[r²SCAN] MgCd2WO6 [R3], sheared by +1.5% between the [0001] and [11-20] axes (remark: without LO-TO splitting): highest optical phonon frequency at Γ = 818 1/cm
[r2SCAN+D3(BJ)] C2HgN2S2 [C2/m], under 2 GPa (remark: without LO-TO splitting): highest optical phonon frequency at Γ = 2144 1/cm; vs expt.: C2HgN2S2 (C2/m) at ambient pressure: highest zone-centre phonon 2112 cm⁻¹ (Raman spectroscopy)